DFT results

Within PBEsol, the (11-20) surface of SrCaRhGa (space group R3m) (6.4 Å film) is found to have a mean density of states in a window of roughly ±0.2 eV centred on E_F of 0.731 states/eV per atom. The (11-20) surface of CdGa4Sb4S (space group R3m) (8.6 Å film) was studied in r2SCAN, where its γ_surf equals 0.51 J/m2. Within r2SCAN, a neutral oxygen monovacancy (site 4 of 4) in Sn3GeO8 (space group Pmmm) (24-atom cell, from the pure elements) is found to have an E_f of 4.61 eV. The (110) surface of Sc3Te2Se2 (space group C2/m) (11.1 Å film) was studied in r2SCAN+rVV10, where its mean density of states in a window of roughly ±0.2 eV centred on E_F equals 0.297 states/eV per atom. The (001) surface of KHSeO3 (space group P-1) (11.7 Å film) was studied in LDA, where its EA equals 1.37 eV. Within r2SCAN, cattierite (CoS2) is found to have a mean density of states in a window of roughly ±0.4 eV centred on E_F of 0.311 states/eV per atom, a spin polarisation of the electronic states near the Fermi level of 99.97 % and a largest on-site spin moment of 1.050 Bohr magnetons. As measured, it has an ordered moment of 0.9 μB (pyrite, for Co, 2 K). Within optB88-vdW, a neutral gallium-on-bismuth antisite defect in BiGaSr (space group Pnma) (24-atom cell, from the pure elements) (remark: doubtful: it includes the strain energy of another functional's geometry) is found to have an E_f of 1.03 eV. LiSb3O4Cl2 (space group Amm2) was studied in PBEsol (remark: doubtful), where its average electron effective mass equals 0.56 m0.